Simulation summary

[DFT (r2SCAN)] ordered ScTa0.5Nb0.5Pd6 (#139): theoretical Eg = 0.00 eV
[hybrid DFT (HSE06)] MgMnO6Sc2 (#148), (11-20) facet, d_slab = 10.5 Å: theoretical Eg = 3.01 eV
[hybrid DFT (HSE06)] SiV7 (#139), (100) facet, d_slab = 4.2 Å: theoretical Eg = 0.00 eV
[hybrid DFT (HSE06)] PbS2Sn (#12), (010) facet, d_slab = 16.4 Å (remark: doubtful: the cells may differ in a second way, such as a distortion that only some of them made, so their differences needn't come from the stated change): theoretical Eg = 1.29 eV [experiment: bulk PbS2Sn (Pnma): optical gap 1.05 eV]
[HISS] NRhTi2 (#166), (11-20) facet, d_slab = 8.7 Å: theoretical Eg = 0.00 eV
[HSE12] PtScSn (#186): theoretical Eg = 0.00 eV
[hybrid DFT (HSE06)] tungsten difluoride dioxide (#9), isolated sheet, number of layers: 1: theoretical Eg = 3.54 eV
[hybrid DFT (HSE06)] Ca5Pd2 (#15), (001) facet, d_slab = 3.8 Å: theoretical Eg = 0.00 eV
[vdW-DF-cx] copper germanium selenide (#36) (remark: doubtful: the gap is so narrow that the bands may be crossed or inverted): theoretical Eg = 0.07 eV [experiment: Cu2GeSe3 (Imm2): band gap 0.8 eV (thermal gap)]
[HISS] MgZn2S2Te (Imm2), (100) surface, 10.0 Å film: theoretical Eg = 2.93 eV
[r²SCAN+rVV10] Co2Ni4Pd (#166), (11-20) facet, d_slab = 6.3 Å: theoretical Eg = 0.00 eV
[hybrid DFT (HSE06)] CuNbSb3Ta (#24): theoretical Eg = 0.00 eV
[HISS] NiRhTaZn (#119), (100) facet, d_slab = 5.8 Å: theoretical Eg = 0.00 eV
[r²SCAN50] BeCd2Mg3S3Te3 (#8): theoretical Eg = 4.69 eV
[hybrid DFT (HSE06)] In2PdSr2 (#12), (010) facet, d_slab = 8.8 Å: theoretical Eg = 0.00 eV
[HISS] NiRuSi2Ta2 (#160), (11-20) facet, d_slab = 8.1 Å: theoretical Eg = 0.19 eV
[hybrid DFT (HSE06)] GaAl2C (P63/mmc), (10-10) surface, 13.2 Å film: theoretical Eg = 0.00 eV
[r²SCAN+rVV10] FeHf4 (#87), (100) facet, d_slab = 7.7 Å: theoretical Eg = 0.00 eV
[DFT (r2SCAN)] MoNb2W2 (#42), (010) facet, d_slab = 9.0 Å: theoretical Eg = 0.00 eV
[hybrid DFT (HSE06)] CuGaV2 (#11), (001) facet, d_slab = 8.3 Å: theoretical Eg = 0.00 eV
[r²SCAN+D3(BJ)] GeSSe (#25), isolated sheet, number of layers: 1: theoretical Eg = 0.86 eV
[HSE03] In2O3 (R-3): theoretical Eg = 2.56 eV [experiment: In2O3 (Ia-3): band gap 2.7 eV]
[hybrid DFT (HSE06)] Cu2RhSc3 (#164), (10-10) facet, d_slab = 3.9 Å: theoretical Eg = 0.00 eV
[hybrid DFT (HSE06)] Ca2Al3GaB4O14 (R3): theoretical Eg = 6.36 eV
[PBEsol+DMFT] TaTiW2 (#44), (010) facet, d_slab = 4.5 Å: theoretical Eg = 0.00 eV
[hybrid DFT (HSE06)] Pd4Si, (101) thin film, approx. thickness 9 Å, Ag instead of the outermost Pd: theoretical Eg = 0.00 eV
[MS-PBEl] PdPtSc2 (#225), (110) facet, d_slab = 11.5 Å: theoretical Eg = 0.00 eV
[DFT (r2SCAN)] IrRh3, (111) thin film, approx. thickness 11 Å, Pt instead of the outermost Ir: theoretical Eg = 0.00 eV
[mBEEF] SnB2O3F2 (P31m): theoretical Eg = 5.06 eV [experiment: band gap 5.1 eV (powder, UV-vis reflectance)]
[hybrid DFT (HSE06)] Cu2InS3 (#8): theoretical Eg = 0.00 eV
[HSE12s] Ge2O6V (#15), (001) facet, d_slab = 7.8 Å (remark: doubtful: the run may have ended in a false, metastable or unconverged electronic or spin state): theoretical Eg = 0.00 eV
[hybrid DFT (HSE06)] Mg5Bi, (10-10) film, about 8 Å thick ({11-20} on the underlying hexagonal axes), with Al for the outermost Mg: theoretical Eg = 0.00 eV